crystal	symmetry	system	functional	remark	maximum zone-center phonon frequency (no LO-TO splitting) [cm^-1]	measured
tetragonal Mo$_{2}$Ti	#139	-	PBE	without LO-TO splitting	258	-
tetragonal LuLiO$_{2}$	#141	-	PET-OMAD-S (machine-learned potential)	doubtful: it relaxed to a cell whose proportions differ from the given one's by over 8%; without LO-TO splitting	460	-
tetragonal HgMgS$_{2}$	#115	-	PBEsol	without LO-TO splitting	346	-
A15 Mo$_{3}$Ge	-	-	PET-OMAD-S (machine-learned potential)	without LO-TO splitting	271	-
HfTi2C3	P-3m1	-	PBEsol	without LO-TO splitting	692	-
3R-copper indium oxide	-	6 GPa	PET-OMAD-S (machine-learned potential)	without LO-TO splitting	688	CuInO2 (3-layer polytype, R-3m) at ambient pressure: highest zone-centre phonon 678 cm⁻¹ (powder, Raman)
trigonal Al$_{2}$PSb	#156	0.5 GPa	PBEsol	without LO-TO splitting	415	-
zinc-blende GaAs	F-43m	+2.4% uniaxial strain along [110], other dimensions held	bond-order (force field)	without LO-TO splitting	297	unstrained GaAs (F-43m): highest zone-centre phonon 269 cm⁻¹ (far-infrared ellipsometry)
D022 titanium trialuminide	-	9 GPa	PBEsol	without LO-TO splitting	386	-
BGa2AlN4	P-42m	-	PET-OMat-S (machine-learned potential)	without LO-TO splitting	739	-
trigonal SnGaPbH	#156	-	PBEsol	without LO-TO splitting	1274	-
zinc-blende boron phosphide	#216	12 GPa	PBEsol	without LO-TO splitting	862	BP (zinc blende, F-43m) at ambient pressure: highest zone-centre phonon 794 cm⁻¹ (300 K, Raman scattering)
hexagonal silicon carbide (SiC)	#187	biaxial ε$_{∥}$ = -0.5%, (0001) plane	LDA	without LO-TO splitting	1040	unstrained SiC (3C (zinc blende), F-43m): highest zone-centre phonon 797.5 cm⁻¹ (292 K, FTIR reflectance)
rock-salt potassium chloride	-	-	PBEsol	without LO-TO splitting	142	highest zone-centre phonon 145.4 cm⁻¹
tetragonal SnCuNi	#107	-	PBEsol	without LO-TO splitting	222	-
WMoC	P3m1	on the lattice of HfMoC	PET-OMat-S (machine-learned potential)	without LO-TO splitting	549	-